Computed values

Formula	Symmetry	System	lab value	Theory	Remark	Result
ordered SnS₁.₅Te₀.₅	C2/m	two-dimensional crystal, 2-layer stack	-	rVV10	-	electron affinity (EA) 5.57 eV
BeCdSe2	Pna21	(100) surface, 13.5 Å film	-	HSE12s	-	calculated bandgap energy 2.94 eV
SrAu2ZnSn	I-4m2	(100) surface, 4.4 Å film	-	SG4	doubtful: it includes the strain energy of another functional's geometry	γ_surf 0.88 J/m²
Hf₃PtS₄Te₄	P2/m	two-dimensional crystal, 2-layer stack	-	r²SCAN+D3(BJ)-ATM	-	near-Fermi-level density of states (DOS, window half-width ≈ 0.2 eV) 0.276 states/eV per atom
HfMo₂O₈	P3̄m1	-	-	r²SCAN+rVV10	-	directionally averaged hole effective mass (harmonic mean) 2.578 mₑ
Sr8Sb5Te	I-4	neutral Sr vacancy (site 2 of 2), 28-atom cell, from the pure elements	-	HSE06	doubtful: it includes the strain energy of another functional's geometry	ΔE_f 3.97 eV
FeSb₂F₈	C2/m	-	-	r2SCAN	-	maximum site-projected spin moment 3.584 Bohr magnetons
K₃BAs₂	C2/c	(110) face, t_film = 6.3 Å	-	r²SCAN+D3(BJ)-ATM+SOC	-	electron affinity (EA) 1.43 eV
Mg₂PdAu₆	C2/m	(010) face, t_film = 5.9 Å	-	r2SCAN	-	near-Fermi-level density of states (DOS, window half-width ≈ 0.2 eV) 0.385 states/eV per atom
OsRuP4	P2/m	(110) surface, 12.6 Å film	-	r2SCAN	-	WF 5.01 eV
Ba₂BiNbO₆	C2/c	zirconium at the bismuth position (ZrBi), 1 in every 4 substituted	Ba2BiNbO6 (double perovskite, R-3): band gap = 2.8 eV (film, 300 K, UV-vis-NIR absorption)	HSE06	-	calculated largest E_g near the Fermi energy 2.159 eV; calculated highest occupied to lowest unoccupied eigenvalue gap 0.791 eV; total spin magnetic moment of the cell 1 Bohr magnetons; maximum site-projected spin moment 0.480 Bohr magnetons
Pt₂Zn₄AlSi	P6̄m2	-	-	PET-OMAD-S (machine-learned potential)	-	volume 15.1 Å^3/atom
Ag2Cu3	-	(101) film, about 8 Å thick, with Ir for the outermost Ag	-	r2SCAN	-	near-Fermi-level density of states (DOS, window half-width ≈ 0.2 eV) 0.540 states/eV per atom
Hf₂S₂SeTe	Pm	-	-	r²SCAN+D3(BJ)	-	formation energy per atom -1.57 eV/atom
Zr3TiRh4	P4/mmm	(110) surface, 8.8 Å film	-	r2SCAN	-	mean nearest-neighbor separation 2.692 angstrom; film thickness measured between the outermost atomic centers 7.062 angstrom; shortest interatomic distance 2.514 angstrom
Cs₂AsBr₅	I4mm	barium at the cesium position (BaCs), 1 in every 8 substituted	-	r²SCAN+SOC	doubtful: it includes the strain energy of another functional's geometry	energy of substitution -0.62 eV
Sc₄Pt₂CuZn	R3̄m	(112̄0) face, t_film = 11.5 Å	-	HISS	-	near-Fermi-level density of states (DOS, window half-width ≈ 0.2 eV) 0.506 states/eV per atom
Y₂ScZn	P4mm	(110) face, t_film = 12.1 Å	-	r²SCAN-L	-	near-Fermi-level density of states (DOS, window half-width ≈ 0.2 eV) 1.535 states/eV per atom
Rh2AgSn4	R-3m	Ru substituting for Rh, 1 in 8	-	r2SCAN	-	near-Fermi-level density of states (DOS, window half-width ≈ 0.4 eV) 0.415 states/eV per atom
stannite Cu₂CdGeS₄	-	-	-	LDA	doubtful: the gap is so narrow that the bands may be inverted	directionally averaged hole effective mass (harmonic mean) 0.175 mₑ
Ag₂VAsO₆	P1̄	lead at the silver position (Pb_Ag) (3-fold site), 1 in every 8 substituted	-	r2SCAN	-	total spin magnetic moment of the cell 1 Bohr magnetons; maximum site-projected spin moment 0.663 Bohr magnetons
Na2CrO4	I-42m	(100) surface, 5.5 Å film	-	optPBE-vdW	doubtful: it includes the strain energy of another functional's geometry	γ_surf 0.36 J/m²
Al2SbBi	-	(110) film, about 9 Å thick, with P for the outermost Bi	-	PBEsol	-	ionisation energy 4.90 eV
ordered ZnSe₀.₂Te₀.₈	I4̄m2	(100) face, t_film = 8.5 Å	-	vdW-DF2	-	ionisation energy 5.49 eV